With DD-RSH-CAM, as a correction to r²SCAN, we obtain for a (001)-oriented surface of KPO₃ [Pnma] (remark: the crystal distorts in a learned potential) an electron affinity by DD-RSH-CAM of -0.40 eV and an ionisation energy by DD-RSH-CAM at the most stable face of 9.71 eV.
Calculations on a (010)-oriented surface of Ba₃SrN₂F₂ [Cm] with DD-RSH-CAM, as a correction to r²SCAN yield an electron affinity by DD-RSH-CAM of -0.19 eV and an ionisation energy by DD-RSH-CAM at the most stable face of 2.77 eV.
Calculations on a (110)-oriented surface of bismuth aluminum oxide (Bi₃AlO₆) [Cmc2₁] with DD-RSH-CAM, as a correction to r²SCAN (remark: the crystal distorts in a learned potential) yield an electron affinity by DD-RSH-CAM of 2.14 eV and an ionisation energy by DD-RSH-CAM at the most stable face of 6.75 eV.
Calculations on a (110)-oriented surface of cubic AlSb with DD-RSH-CAM, as a correction to r²SCAN yield an electron affinity by DD-RSH-CAM of 3.40 eV and an ionisation energy by DD-RSH-CAM at the most stable face of 5.21 eV. Experimentally, it has an electron affinity of 3.65 eV (single crystal, (110) face, photoelectric threshold minus gap) and an ionisation energy of 5.22 eV ((110) face).
With DD-RSH-CAM, as a correction to r²SCAN, we obtain for a (110)-oriented surface of magnesium cadmium sulfide (Mg₃CdS₄) [P4̄3m] an electron affinity by DD-RSH-CAM of 2.99 eV and an ionisation energy by DD-RSH-CAM at the most stable face of 7.71 eV.
With DD-RSH-CAM, as a correction to r²SCAN, we obtain for a (110)-oriented surface of BeZnSi₂P₄ [I4̄] an electron affinity by DD-RSH-CAM of 3.98 eV and an ionisation energy by DD-RSH-CAM at the most stable face of 5.98 eV.
With DD-RSH-CAM, as a correction to r²SCAN, we obtain for a (112̄0)-oriented surface of magnesium mercury sulfide (Mg₄HgS₅) [R3m] an electron affinity by DD-RSH-CAM of 3.52 eV and an ionisation energy by DD-RSH-CAM at the most stable face of 6.69 eV.
With DD-RSH-CAM, as a correction to r²SCAN, we obtain for a (010)-oriented surface of CaB₂C₆ [Fmm2] an electron affinity by DD-RSH-CAM of 1.55 eV and an ionisation energy by DD-RSH-CAM at the most stable face of 2.68 eV.